Co3Pt in Pm-3m by PBEsol => electronic DOS in a window of about ±0.2 eV centered on the Fermi energy 1.215 states/eV per atom, average band velocity magnitude at EF 3.291 10⁵ m/s, spin polarisation of the electronic states near the Fermi level -63.86 %, shear modulus (VRH average) 112.7 GPa, aggregate Young's modulus Y (VRH) 291.7 GPa, elastic modulus C11 321.7 GPa
CsCl-type LaZn in Pm-3m by r2SCAN => atomic volume 26.4 Å³/atom; vs experiment: volume = 26.37 Å³/atom (diffraction)
YAlB2N4 in P-6m2 by MACE-MPA-0 (machine-learned potential) (remark: doubtful: it includes the strain energy of another functional's geometry) => formation energy from the elements 0.42 eV/atom
Hf2Se3Te in Pm by LDA (remark: doubtful: it includes the strain energy of another functional's geometry) => total energy with respect to the P21/m-ordered phase 0.921 meV/atom
CsSb2Se4 in P-1, +1% isotropic strain within the (001) plane by MACE-MPA-0+D3(BJ) (machine-learned potential) => atomic volume 30.9 Å³/atom
Na2TaNbO6 in R3, +2% isotropic strain within the (0001) plane by AM05 => CBM effective mass 0.69 mₑ
Mn3SnP in R-3m by PBEsol (remark: doubtful: it includes the strain energy of another functional's geometry) => formation energy from the elements 0.10 eV/atom
Bi in Fm-3m by PBE => electronic DOS in a window of about ±0.4 eV centered on the Fermi energy 0.754 states/eV per atom, structural energy difference relative to the Pm-3m form 136.5 meV/atom
BaSnS2 in P21/c, -1% uniaxial strain along [010] by r2SCAN => a 6.150 Å, cell parameter along the b axis 12.20 Å, lattice parameter c 6.321 Å, mass per unit volume 4.511 g cm⁻³, nearest-neighbor distance averaged over all atoms 2.703 Å, min. Ba–1NN distance 3.147 Å; vs experiment: BaSnS2 (monoclinic, P21/c): a = 6.092, b = 12.162, c = 6.246 Å (P21/c setting, powder XRD, on the paper's own axes); unstrained BaSnS2 (monoclinic, P21/c): density = 4.6298 g/cm³ (from X-ray cell)
Nb3RuCN2 in I4mm by r2SCAN => formation energy from the elements -0.58 eV/atom
In3GaSbAs3 in Pm, -2.25% biaxial strain in the (001) plane by HSE03 (remark: doubtful: the step to a band edge, which was taken from another method's bands, may not hold here) => calculated band-gap energy 0.00 eV
Cu2InAlSe4 in I-4 by PET-OMat-S (machine-learned potential) => atomic volume 23.7 Å³/atom
CsAu3Se2 in P-3m1, lattice parameters set to CsAu3S2 values by HSE06@PBE => calculated smallest direct gap 2.376 eV
CuAu-ordered CuInSe2, at 1 GPa by PET-MAD-S 1.6 (machine-learned potential) (remark: without LO-TO splitting) => highest phonon wavenumber at q = 0 (without LO–TO splitting) 209 1/cm; vs experiment: CuInSe2 (I-42d) at ambient pressure: highest zone-centre phonon = 212 cm⁻¹ (unpolarised far-infrared reflectivity)
Sn4S5Se3 in Pm by PBE+D3(BJ) => formation energy from the elements -0.46 eV/atom
AsGaY2N4 in Pm by LDA => atomic volume 14.7 Å³/atom
L12 Fe3Ge, uniaxially strained by -0.5% along [110] by PBEsol => net spin moment 1.56 Bohr magnetons per atom; vs experiment: unstrained Fe3Ge (cubic, Pm-3m): saturation moment per atom = 1.65 μB
RuCo2NiSi8 in C2/m, at 3 GPa by GFN1-xTB (tight binding) => atomic volume 14.3 Å³/atom
W3ReS8 in Pmm2 by LDA => electronic DOS in a window of about ±0.4 eV centered on the Fermi energy 0.225 states/eV per atom
beta-K2Hg3Ge2S8 by PBE => calculated smallest direct gap 2.043 eV
BiSbSeTe2, two-dimensional crystal, uniaxially strained by -3% along a shortest lattice vector by PET-OMat-S (machine-learned potential) => strain energy per atom 4.697 meV/atom, uniaxial stress (tension positive) -1.610 N/m
MnCoNi2 in Pmmm, +0.5% isotropic strain within the (010) plane by PBEsol => a 2.474 Å, cell parameter along the b axis 3.487 Å, lattice parameter c 4.964 Å, mass per unit volume 8.970 g cm⁻³, nearest-neighbor distance averaged over all atoms 2.446 Å, min. Ni–1NN distance 2.426 Å
TaZn2 in Fd-3m, uniaxially strained by +0.5% along [111] by PET-OMat-S (machine-learned potential) => atomic volume 15.0 Å³/atom
AlBN2 in Amm2, at 1.5 GPa by r2SCAN => harmonic average of the effective mass of holes over crystal directions 1.603 mₑ